DFT results

NiGa2S4 (nickel thiogallate) (C2/m) (-4.5% biaxial strain parallel to (001), zero out-of-plane strain) was studied in rev-vdW-DF2, where its magnetization M equals 0.00 Bohr magnetons per atom.

C5H3ClN2O2 (P1) (at a pressure of 8 GPa) was studied in rVV10 (remark: without LO-TO splitting), where its ω_max(Γ) equals 3209 cm⁻¹.

Within DFT-LDA, PdCuAsO (P4/nmm) (biaxially strained by +1.5% in the (001) plane) is found to have a D(E) averaged from about 0.2 eV below to about 0.2 eV above E_F of 0.528 states/eV per atom.

C3I3N3 (R-3c) (at a pressure of 3 GPa) was studied in DFT-LDA, where its conduction-band effective mass equals 0.65 m_0.

Zr2Ti2Ru3N7 (R3m) was studied in HSE06 hybrid DFT, where its calculated E_gap equals 0.00 eV.

Within HSE06+D3, TiS3 (titanium trisulphide) (P21/m) (under +4.5% shear between [010] and [001]) is found to have a calculated minimum direct energy gap of 1.072 eV, an orientationally averaged effective hole mass (harmonic average) of 0.631 m_0, a strain energy of 1.434 meV/atom and a shearing stress of 0.538 GPa. As measured, unstrained TiS3 (P21/m) has an optical gap of 1.0 eV (rounded literature value) and a hole mass of 0.37 m_e (along a, nano-ARPES).

Pb2Cd2SnS5 (I4mm) (biaxially strained by +0.5% in the (110) plane) was studied in GAM, where its strain energy equals 0.125 meV/atom and its ⟨σ_∥⟩ (tension positive) equals 0.373 GPa.

wurtzite-derived Mg2PN3 (uniaxial strain ∥ [010]: -2.4%) was studied in r2SCAN meta-GGA, where its strain energy equals 4.419 meV/atom and its longitudinal stress in uniaxial tension (+) or compression (−) equals -5.308 GPa.

Within r2SCAN meta-GGA, Au3GaSbBi (P21/m) is found to have a D(E) averaged from about 0.4 eV below to about 0.4 eV above E_F of 0.350 states/eV per atom.

InGa4P2As3 (Imm2) was studied in PET-MAD-S 1.6 (machine-learned potential), where its VRH shear modulus G equals 40.31 GPa, its polycrystalline Young's modulus (Hill) equals 100.4 GPa, its VRH Poisson's ratio equals 0.245, its empirically estimated Vickers hardness equals 6.087 GPa, its polycrystalline longitudinal elastic wave velocity v_l equals 4.900 km s⁻¹ and its speed of sound (shear waves, polycrystal) equals 2.849 km s⁻¹.

Mg3Zn2CdS3Se3 (Cm) was studied in DFT (PBEsol), where its formation energy from the elements equals -0.99 eV/atom.

Pd2AlGe (P21/c) was studied in r2SCAN meta-GGA, where its D(E) averaged from about 0.4 eV below to about 0.4 eV above E_F equals 0.250 states/eV per atom.

Ga4In3N7 (R3m) was studied in PET-OMat-S (machine-learned potential), where its V/N equals 11.2 A^3/atom.

Within r2SCAN meta-GGA, MoNi3 (Pmmn) (-2.4% biaxial strain in the (010) plane) is found to have a D(E) averaged from about 0.2 eV below to about 0.2 eV above E_F of 0.904 states/eV per atom, a strain energy of 20.18 meV/atom and a ⟨σ_∥⟩ (tension positive) of -11.27 GPa.

Within HSE06 hybrid DFT, ZrPt3 (I4/mmm) is found to have a calculated E_gap of 0.00 eV.

HfCoC2 (P4/nmm) was studied in MACE-MPA-0 (machine-learned potential), where its V/N equals 10.0 A^3/atom.